First-principles data

HSE run on (100)-oriented Ga3AsSb2 surface (Imm2), t_film = 4.3 Å finished: electron affinity = 3.6 eV
r²SCAN run on (11-20)-oriented TiCuAl surface (P3m1), t_film = 6.9 Å (remark: doubtful: it includes the strain energy of another functional's geometry) finished: surface energy = 1.5 J/m2
PET-OMat-S (machine-learned potential) run on SnGe9 (Cm), neutral Ge vacancy defect (site 8 of 9), 30-site supercell, μ_Sn at the Sn-rich limit finished: formation energy = 2.4 eV
SevenNet-0 (machine-learned potential) run on ZnGeN2 (zinc germanium dinitride) (R3m), (11-20)-oriented surface, t_film = 8.1 Å finished: surface energy = 1.1 J/m2
GGA-PBE run on (110)-oriented L21 MnNi2Ge surface, t_film = 6.2 Å finished: density of states within about 0.2 eV of the Fermi level = 0.604 states/eV per atom, spin polarisation near the Fermi level = -9.01 %, largest spin moment on one atom = 3.679 μB
GGA-PBE run on monoclinic yttrium(III) oxide (C2/m), neutral Y vacancy defect (site 2 of 3), 30-site supercell, μ_O at the O-rich limit finished: formation energy = 3.8 eV
GGA-PBEsol run on Sc3Ga2N5 (C2/m), (100) surface, 4.5 Å film finished: surface energy = 3.0 J/m2
rev-vdW-DF2 run on Sn3V2O8 (C2), 2D form, thickness of 2 layers finished: electron affinity = 3.7 eV
PET-OMat-S (machine-learned potential) run on Pt4Si3Ge (Pm) finished: formation energy = -0.6 eV/atom
MACE-MPA-0 (machine-learned potential) run on Cd5BeS3Se3 (P3m1), Cl substituting for S (site 1 of 3), 1 out of 12 finished: substitution energy = -0.2 eV
r²SCAN run on In2Ga3PAs4 (Cm), Sn substituting for Ga (site 2 of 3), 1 out of 9 finished: computed widest gap near the Fermi level = 0.239 eV, computed gap between filled and empty levels = 0.000 eV
GGA-PBEsol run on post-perovskite sodium magnesium trifluoride finished: computed widest gap near the Fermi level = 6.698 eV, computed gap between filled and empty levels = 6.698 eV
GGA-PBEsol run on cubic diamond (carbon), (110)-oriented surface, hydrogen-terminated film, 13.8 Å thick finished: electron affinity = 1.0 eV
GGA-PBEsol run on (110)-oriented chalcopyrite copper aluminum telluride surface, t_film = 8.5 Å finished: mean distance to the nearest neighbour = 2.536 Å, distance between the film's outermost nuclei = 7.148 Å, shortest distance between two atoms = 2.487 Å
GGA-PBEsol run on CuAu-ordered InGaP2 (P-4m2) finished: electron effective mass = 0.08 m_e [observed: InGaP2 (alloy, F-43m): electron mass 0.092 m_e (film, optically detected cyclotron resonance)]
GGA-PBEsol run on (11-20)-oriented NbVCO surface (R3m), t_film = 9.1 Å finished: density of states within about 0.2 eV of the Fermi level = 0.625 states/eV per atom
r²SCAN run on ZrHf3O8 (P2/m), F substituting for O (site 3 of 4), 1 out of 16 finished: net spin moment of the cell = 1 μB, largest spin moment on one atom = 0.190 μB
DFT-LDA run on SnGeSeTe (P21/m), 2D form, thickness of 4 layers finished: computed smallest direct gap = 0.600 eV
GGA-PBEsol run on (010)-oriented ZnSiPAs surface (Cc), t_film = 7.7 Å finished: computed smallest direct gap = 0.857 eV
r²SCAN run on (010)-oriented Ga3AlN2P2 surface (Cm), t_film = 7.0 Å finished: mean distance to the nearest neighbour = 1.990 Å, distance between the film's outermost nuclei = 6.191 Å, shortest distance between two atoms = 1.794 Å
DFT-LDA run on GeSi5N8 (I-4), neutral Si vacancy (site 1 of 2), 28-atom cell finished: net spin moment of the cell = 4 μB, largest spin moment on one atom = 0.386 μB
GGA-PBE run on (010)-oriented Pb2Bi2Te5 surface (Cm), t_film = 9.5 Å finished: ionization potential = 4.3 eV
HSE run on MgTaNbO6 (P-421m), W substituting for Nb, 1 out of 4 finished: computed widest gap near the Fermi level = 3.068 eV, computed gap between filled and empty levels = 0.348 eV, net spin moment of the cell = 1 μB, largest spin moment on one atom = 0.468 μB
DFT-LDA run on 3R-MoSe2 (R3m), sheet, 2 layers finished: computed smallest direct gap = 1.465 eV [observed: bulk MoSe2 (P63/mmc): smallest direct gap 1.42 eV (bulk)]
DFT-LDA run on Al3PAs2 (I-4m2) finished: volume = 22 Å³/atom
r²SCAN run on IrCuAl4 (I422), Ga substituting for Al, 1 out of 16 finished: density of states within about 0.4 eV of the Fermi level = 0.374 states/eV per atom
GGA-PBE run on Na2S3 (Cmc21) (remark: doubtful: it includes the strain energy of another functional's geometry) finished: formation energy = -0.6 eV/atom [observed: Na2S3 (phase not stated): formation enthalpy -103.4 kcal/mol, or -0.8968 eV/atom (298 K)]
GGA-PBE run on TiSnS2Se2, 2D form finished: computed band gap = 0.0 eV
GGA-PBEsol run on MgCu2ZrC2 (P4/mmm), neutral Cu vacancy, 24-atom cell finished: density of states within about 0.4 eV of the Fermi level = 0.465 states/eV per atom
GGA-PBEsol run on NiAs (nickel monoarsenide), film, in (11-20) orientation,, slab thickness of about 7 Å finished: density of states within about 0.2 eV of the Fermi level = 0.608 states/eV per atom
PBE+D3(BJ) run on AuCu3Sn4 (P-3m1), (10-10) surface, 11.0 Å film (remark: doubtful: it includes the strain energy of another functional's geometry) finished: surface energy = 1.1 J/m2
r²SCAN run on skutterudite LaOs4As12, neutral As vacancy defect, vs. pure elements, 34 atoms/cell finished: formation energy = 3.1 eV